Task: estimate the r2SCAN result for the V_Ca⁰ defect in calcium platinum nitride (CaPtN) (P4₂/mmc) (24-atom cell).
Answer: mean radial displacement of the defect's first coordination shell (positive outward) 0.061 Å and largest displacement magnitude among host-lattice atoms 0.133 Å

Task: estimate the AM05 result for sodium rhenium oxide (NaReO₄) (I4₁/a).
Answer: E_f -1.84 eV atom⁻¹
When it is measured, the formation enthalpy is -249.4 kcal/mol (298 K).

Task: estimate the SCAN result for a (0 0 1) slab of lithium oxide (Li₂O) (P4₂/mnm) (4.6 Å film).
Answer: computed Eg 3.11 eV
In the lab, bulk Li2O (Fm-3m) shows a band gap of 8.0 eV.

Task: estimate the r2SCAN result for the Si_C defect in C2 Hf4 Sb1 Te1 (P-6m2) (1 in 8).
Answer: density of states N(E) averaged over approximately EF ± 0.4 eV 0.332 states/eV per atom

Task: estimate the r²SCAN+rVV10 result for a (1 1 0) slab of Ni-Au-Cu compound NiAu₄Cu₅ (P4/mmm) (8.2 Å film) (remark: doubtful).
Answer: density of states N(E) averaged over approximately EF ± 0.2 eV 0.387 states/eV per atom

Task: estimate the HSE06 result for the (11-20) surface of YCuP (P-6m2) (9.7 Å film).
Answer: computed Eg 0.00 eV

Q: What does PBEsol+DMFT give for the Co-Pt compound CoPt₅ (P-62m)?
A: The largest local d moment surviving at long times in the paramagnet is 1.719 Bohr magnetons, the maximum short-time (τ = 0) d-shell moment is 1.970 Bohr magnetons and the quasiparticle mass renormalisation is 2.066.

Task: estimate the PBEsol result for As1 Au3 Cs1 Rb2 Sb1 (Cm).
Answer: mean atomic volume 31.6 Å3/atom

Q: What does MS0 give for a (1 0 0) slab of ordered Ga₀.₂Al₀.₈P₀.₄As₀.₆ (Imm2) (7.9 Å film)?
A: The IP is 5.64 eV.

Q: What does r2SCAN give for the V_Se⁰ defect (next to 1 Cd and 3 Hg) in ordered Cd₀.₆Hg₀.₄Se₀.₄Te₀.₆ (Cm) (30-atom cell, from the pure elements)?
A: The formation energy E_f is 1.54 eV.

Task: estimate the HISS result for the (100) surface of In2AsSb (P4/nmm) (8.5 Å film).
Answer: electron work function 4.64 eV

Task: estimate the PBEsol result for a (1 0 0) slab of Cd1 Hg1 O1 Se1 (Pca2₁) (10.0 Å film).
Answer: surface energy per unit area 0.35 J/m2

Q: What does LDA give for Cs1 H6 K1 Si1 (F-43m)?
A: The effective mass of electrons is 0.45 m_e.

Q: What does PBEsol give for the Ge_Ga defect in La-Pd-Ga-Al compound LaPdGaAl (R3m) (1 in 8)?
A: The substitution energy E_sub is -0.42 eV.

Q: What does optPBE-vdW give for plutonium antimonide (PuSb) (Fm-3m)?
A: The E_f is -0.77 eV atom⁻¹.
In the lab, PuSb (Fm-3m) shows a formation enthalpy of -150 kJ/mol (298 K).

Task: estimate the r2SCAN result for Pb substituting for Sn (site 4 of 4) in Ag9Cu3Sn4 (Pm) (1 in 8) (remark: doubtful).
Answer: density of states N(E) averaged over approximately EF ± 0.4 eV 0.280 states/eV per atom

Q: What does BLYP give for a (1 0 0) slab of La1 N1 Ni2 Sb1 (Cmcm) (7.5 Å film) (remark: doubtful)?
A: The electron work function is 3.27 eV.

Q: What does PBEsol give for a (10-11) slab of 4H-Ge (P6₃/mmc) (10.9 Å film, hydrogen-capped)?
A: The surface formation energy with respect to the bulk and H₂ molecules is 0.423 J/m2.

Task: estimate the r²SCAN+rVV10 result for La2Pt3InGa4 (C222).
Answer: density of states N(E) averaged over approximately EF ± 0.4 eV 0.523 states/eV per atom

Task: estimate the PET-OMat-S (machine-learned potential) result for a (11-20) slab of Ta-Cu compound TaCu₂ (P6/mmm) (10.5 Å film).
Answer: surface energy per unit area 2.05 J/m2

Task: estimate the PBEsol result for Y7Co2Te2 (Imm2).
Answer: E_f -0.63 eV atom⁻¹

Q: What does PET-MAD-S 1.6 (machine-learned potential) give for the Sr-Ag-In compound Sr₂Ag₂In (C2/c)?
A: The mean atomic volume is 28.5 Å3/atom.

Task: estimate the r2SCAN result for the Si_P defect (site 2 of 4) in As1 Ga4 N1 P2 (Cm) (1 in 12).
Answer: substitution energy E_sub 1.89 eV

Task: estimate the HISS result for IrRh2NiAl4 (R-3m).
Answer: computed Eg 0.00 eV

Q: What does r2SCAN give for Sr2Sn2ZnCdSb4 (Cm)?
A: The density of states N(E) averaged over approximately EF ± 0.4 eV is 0.138 states/eV per atom and the energy of mixing ΔE_mix (reference states: SrSnZnSb₂ and SrSnCdSb₂, both in space group Cmc21) is 2.758 meV atom⁻¹.

Q: What does PBEsol give for the Sc_Hf defect in Hf-Ir-Cu compound HfIrCu₄ (F-43m) (1 in 4)?
A: The density of states N(E) averaged over approximately EF ± 0.4 eV is 0.632 states/eV per atom.

Q: What does PBEsol give for ErNi3Si2 (P6/mmm)?
A: The a-axis length is 5.070 Å, the c lattice constant is 3.618 Å, the theoretical density is 8.236 g/cm^3, the mean nearest-neighbor separation is 2.427 Å and the mean separation ⟨d⟩ between erbium and its 18 closest neighbors is 3.052 Å.

Task: estimate the rVV10 result for a 2D sheet of Ba1 C2 F2 O6 Pb2 (R-3m) (2 layers).
Answer: cleavage energy Ecl 0.57 J/m2

Task: estimate the HSE06+D3(BJ) result for the N_S defect (site 1 of 6) in hafnium zirconium titanium sulfide (HfZrTiS₆) (P3m1) (1 in 24).
Answer: computed energy gap between occupied and unoccupied states 0.000 eV

Task: estimate the r2SCAN result for Sr4HfTiO8 (Cmmm).
Answer: E_f -3.45 eV atom⁻¹

Task: estimate the r2SCAN result for the Ca-Ag-Zn-Al compound Ca₂Ag₄ZnAl₃ (P-4m2).
Answer: a-axis length 4.319 Å and c lattice constant 11.04 Å

Q: What does PBEsol give for the Mo_Ta defect (site 4 of 5) in tantalum niobium carbide (Ta₅NbC₃) (P3m1) (1 in 20)?
A: The substitution energy E_sub is 0.74 eV.